Calculations on a K₃Ag₉Sb₄S₁₂(110) slab in I4̄, #82 with r2SCAN (remark: perhaps lowered by a distortion) yield a surface energy per unit area of 0.33 J/m2.

Calculations on CaMgZnAs₂ in P3m1, #156 with r2SCAN+rVV10 yield a G-modulus of 43 GPa and a tensile modulus of 104 GPa.

With r2SCAN, for the best-conducting or the mean polarisation, we obtain for Ti₅CoSb₂ in I4/mcm, #140 (remark: above a zero of ε1 at 1.26 eV that is too damped to count) a lowest plasmon energy (best-conducting or mean polarization) of 17.56 eV.

Calculations on strontium orthostannate in Pbam, #55 with HSE06 yield a theoretical minimum direct band gap of 4.21 eV. As measured, Sr2SnO4 (Cmce) has an optical gap of 4.6 eV (roughly, at an unstated temperature, by optical absorption).

With r2SCAN+rVV10, we obtain for germanium ditelluride in P2₁/c, #14 an exfoliation energy (E_exf) of 17.4 meV Å⁻².

Calculations on Pd16S7 in I-43m with r2SCAN yield an electrical resistivity due to phonon scattering at room temperature in the direction of highest conductivity (r²SCAN plus any spin-orbit coupling correction) of 187.29 μΩ cm.

With r2SCAN, we obtain for an Ag₂CdGeS₄(011) slab in Pna2₁, #33 a surface energy per unit area of 0.40 J/m2.

With r2SCAN with the coupling to phonons, we obtain for La₃YO in Pm3̄m, #221 a γ (r2SCAN, with SOC correction if any) of 14.34 mJ/(mol K²).

With Boltzmann equation in r2SCAN, we obtain for ZnAl2GeN4 in I-42m a fraction of the phonon thermal conductivity carried by interband tunneling at room temperature (r2SCAN BTE) of 0.00 %, a κL anisotropy (max/min) at room temperature from the r²SCAN phonon BTE of 1.11, a κ_lat along the lowest-conductivity axis (T = 300 K, BTE, r²SCAN) of 73.65 W/m-K, an average relative linewidth ⟨Γ/ω⟩ at room temperature from the r2SCAN phonon Boltzmann equation of 0.40 % and an average κL (r2SCAN, 300 K) of 79.28 W/m-K.

Calculations on Ta5W4 in I4/mmm with r2SCAN+rVV10, from the optical spectrum yield a Drude plasma frequency of 6.06 eV.

Calculations on Ag₂MnSiSe₄ in Pc, #7 with r2SCAN yield a magnetic moment per atom of 0.00 μB per atom.

Calculations on Cd₂SnSe₄ in I4̄, #82 with a fit to the RPA's screening (on r2SCAN's bands) yield a screening parameter μ of 1.18 Å⁻¹.